First-principles data

formula & space group & system & method & remark & result & experiment \\
\hline
hexagonal Cu3Te2Se & P-6m2 & - & SevenNet-l3i5 (machine-learned potential) & - & lowest Γ-point phonon frequency excluding acoustic modes (imaginary reported as negative) -34.20 1/cm & - \\
orthorhombic NbW3 & Cmmm & - & MACE-MPA-0 (machine-learned potential) & - & lowest Γ-point phonon frequency excluding acoustic modes (imaginary reported as negative) 88.65 1/cm & - \\
alpha-Ga2O3 & R-3c & - & PBEsol & - & lowest Γ-point phonon frequency excluding acoustic modes (imaginary reported as negative) 150.7 1/cm; average electronic part of the relative permittivity 4.372; n_avg (long-wavelength limit, mean over directions) 2.091; refractive index difference n_e − n_o -0.030 & electronic permittivity = 3.69 (α, corundum); Ga2O3 (R-3c): refractive index = 2.01 (film, 269 nm, at 633 nm, spectroscopic ellipsometry) \\
HfWCSn & R3m & - & MACE-MPA-0 (machine-learned potential) & - & lowest Γ-point phonon frequency excluding acoustic modes (imaginary reported as negative) 71.64 1/cm & - \\
orthorhombic ordered Sn0.5Ge0.5O2 & Cmmm & +1.5% [100] uniaxial strain, lateral dimensions fixed & CHGNet 0.3.0 (machine-learned potential) & - & lowest Γ-point phonon frequency excluding acoustic modes (imaginary reported as negative) 110.5 1/cm & - \\
tetragonal TiSmO2S & P4/mmm & - & MACE-MPA-0 (machine-learned potential) & - & lowest Γ-point phonon frequency excluding acoustic modes (imaginary reported as negative) -192.9 1/cm & - \\
GaAl5P3As3 & P3m1 & -2% biaxial strain in the (0001) plane & r2SCAN & - & lowest Γ-point phonon frequency excluding acoustic modes (imaginary reported as negative) 51.09 1/cm; average electronic part of the relative permittivity 8.082; n_avg (long-wavelength limit, mean over directions) 2.843; refractive index difference n_e − n_o 0.038 & - \\
trigonal Ga3PAs2 & P3m1 & -0.75% equibiaxial strain in (0001) & PBE & - & lowest Γ-point phonon frequency excluding acoustic modes (imaginary reported as negative) 56.16 1/cm & - \\
tetragonal ordered In0.5Ga0.5Te & I4/mcm & +3.6% equibiaxial strain in (001) & r2SCAN & - & lowest Γ-point phonon frequency excluding acoustic modes (imaginary reported as negative) -37.64 1/cm & - \\
trigonal CaGeCO & P3m1 & - & PBEsol & - & lowest Γ-point phonon frequency excluding acoustic modes (imaginary reported as negative) -189.3 1/cm & - \\
hexagonal VN & P63/mmc & -3% biaxial strain in (0001), no Poisson relaxation & PBEsol & - & lowest Γ-point phonon frequency excluding acoustic modes (imaginary reported as negative) 320.5 1/cm & - \\
orthorhombic Cu3Co & Pmmm & - & SevenNet-l3i5 (machine-learned potential) & - & lowest Γ-point phonon frequency excluding acoustic modes (imaginary reported as negative) 105.2 1/cm & - \\
hexagonal ordered Si0.5Ge0.5 & P63mc & -4.5% biaxial strain in (0001), no Poisson relaxation & PBEsol & - & lowest Γ-point phonon frequency excluding acoustic modes (imaginary reported as negative) 46.50 1/cm & - \\
β-GaN & - & +2.25% [111] uniaxial strain, lateral dimensions fixed & PBE & - & lowest Γ-point phonon frequency excluding acoustic modes (imaginary reported as negative) 483.2 1/cm; average electronic part of the relative permittivity 6.347; n_avg (long-wavelength limit, mean over directions) 2.519 & unstrained GaN (cubic, F-43m): refractive index = 2.312 (extrapolated to infinite wavelength); unstrained GaN (zinc blende, F-43m): electronic permittivity = 5.35 (single crystal, 300 K) \\
2H-WSe2 & P63/mmc & -3.6% biaxial strain in the (0001) plane & r2SCAN+D3(BJ)-ATM & - & lowest Γ-point phonon frequency excluding acoustic modes (imaginary reported as negative) 20.97 1/cm & - \\
BaPbHf2O6 & P4/mmm & -1.5% biaxial strain in the (001) plane & PBEsol & - & lowest Γ-point phonon frequency excluding acoustic modes (imaginary reported as negative) -69.48 1/cm & - \\
ordered Zr0.5Ti0.5Te2 & - & free-standing 2D crystal, +1.2% in-plane biaxial strain & r2SCAN+D3(BJ)-ATM & doubtful & lowest Γ-point phonon frequency excluding acoustic modes (imaginary reported as negative) 67.19 1/cm & - \\
B2 PdCu & - & +2% biaxial strain in (001), no Poisson relaxation & MEAM (force field) & - & lowest Γ-point phonon frequency excluding acoustic modes (imaginary reported as negative) 155.0 1/cm & - \\
CaMg2Sb2 & P-3m1 & +1.5% biaxial strain in the (0001) plane, other dimensions held & PBEsol & - & lowest Γ-point phonon frequency excluding acoustic modes (imaginary reported as negative) 74.83 1/cm & - \\
tetragonal ordered Hf0.5Zr0.5N & P4/mmm & constrained to the HfTiN2 lattice & PET-MAD-S 1.6 (machine-learned potential) & - & lowest Γ-point phonon frequency excluding acoustic modes (imaginary reported as negative) 166.2 1/cm & - \\
trigonal In6PAs5 & P3m1 & +1.2% equibiaxial strain in (0001) & r2SCAN & - & lowest Γ-point phonon frequency excluding acoustic modes (imaginary reported as negative) 29.59 1/cm & - \\
hexagonal LiS & P63/mmc & - & PBEsol & - & lowest Γ-point phonon frequency excluding acoustic modes (imaginary reported as negative) 53.42 1/cm & - \\
1T-HfSe2 & P-3m1 & - & LDA & - & lowest Γ-point phonon frequency excluding acoustic modes (imaginary reported as negative) 102.3 1/cm & - \\
cubic MoCsH3 & Pm-3m & - & PBEsol & - & lowest Γ-point phonon frequency excluding acoustic modes (imaginary reported as negative) 123.8 1/cm & - \\